crystal & symmetry & system & experiment & functional & remark & result \\
\hline
BaSr$_{2}$Ti$_{3}$O$_{9}$ & P4/mmm, no. 123 & +1% equibiaxial strain in (100) & - & r²SCAN & - & unit-cell edge length c 11.94 Å; density ρ 5.351 g/cm3; average nearest-neighbor distance ⟨d$_{NN}$⟩ 2.132 Å; shortest Sr–neighbor distance in the first coordination shell 2.752 Å; distance from Sr to its farthest first-shell neighbor 2.798 Å; strain component in the direction normal to (100) -0.633 % \\
Chevrel-phase Mo$_{3}$Te$_{4}$ & - & +0.8% equibiaxial strain in (11-20) & unstrained Mo3Te4 (R-3): a = 10.179, c = 11.674 Å (293 K, diffraction) & r²SCAN & - & unit-cell edge length c 11.99 Å; density ρ 7.107 g/cm3; average nearest-neighbor distance ⟨d$_{NN}$⟩ 2.715 Å; shortest Te–neighbor distance in the first coordination shell 2.739 Å; distance from Te to its farthest first-shell neighbor 2.910 Å; strain component in the direction normal to (11-20) -0.822 % \\
U3Si & I4/mcm & +2.4% biaxial strain in the (100) plane & unstrained U3Si (I4/mcm): density 15.6 g/cm³; unstrained U3Si (U3Si type, body-centered tetragonal, I4/mcm): a = 6.029, c = 8.697 Å & r²SCAN & - & unit-cell edge length c 8.740 Å; density ρ 15.74 g/cm3; average nearest-neighbor distance ⟨d$_{NN}$⟩ 2.881 Å; shortest U–neighbor distance in the first coordination shell 2.862 Å; distance from U to its farthest first-shell neighbor 3.235 Å; strain component in the direction normal to (100) -1.327 % \\
Sc$_{5}$Co$_{4}$Ga & P4/mmm, no. 123 & ε_[100] = +1.6%, uniaxial & - & GGA-PBEsol & - & unit-cell edge length c 15.73 Å; density ρ 5.732 g/cm3; average nearest-neighbor distance ⟨d$_{NN}$⟩ 2.685 Å; shortest Sc–neighbor distance in the first coordination shell 2.648 Å; distance from Sc to its farthest first-shell neighbor 3.158 Å; mean strain normal to the load axis -0.529 % \\
PtS & P4$_{2}$/m, no. 84 & -1% equibiaxial strain in (100) & unstrained PtS (cooperite, P42/mmc): density 10.254 g/cm³ (298 K, X-ray diffraction) & HSE & - & unit-cell edge length c 6.527 Å; density ρ 11.19 g/cm3; average nearest-neighbor distance ⟨d$_{NN}$⟩ 2.310 Å; shortest Pt–neighbor distance in the first coordination shell 2.298 Å; distance from Pt to its farthest first-shell neighbor 2.342 Å; strain component in the direction normal to (100) 1.059 % \\
Zn$_{3}$N$_{2}$ & R-3c, no. 167 & - & - & r²SCAN & doubtful & unit-cell edge length c 14.06 Å \\
Li$_{2}$TiF$_{6}$ & P4$_{2}$/mnm, no. 136 & +1.6% equibiaxial strain in (100) & unstrained Li2TiF6 (P42/mnm): a = 4.63, c = 8.935 Å (diffraction) & r²SCAN & - & unit-cell edge length c 8.994 Å; density ρ 3.053 g/cm3; average nearest-neighbor distance ⟨d$_{NN}$⟩ 1.907 Å; shortest F–neighbor distance in the first coordination shell 1.881 Å; distance from F to its farthest first-shell neighbor 2.078 Å; strain component in the direction normal to (100) -1.404 % \\
Sr$_{3}$Al$_{2}$O$_{6}$ & I4/mmm, no. 139 & -1.2% equibiaxial strain in (100) & - & r²SCAN & - & unit-cell edge length c 19.98 Å; density ρ 4.880 g/cm3; average nearest-neighbor distance ⟨d$_{NN}$⟩ 2.026 Å; shortest Al–neighbor distance in the first coordination shell 1.788 Å; distance from Al to its farthest first-shell neighbor 1.927 Å; strain component in the direction normal to (100) 1.196 % \\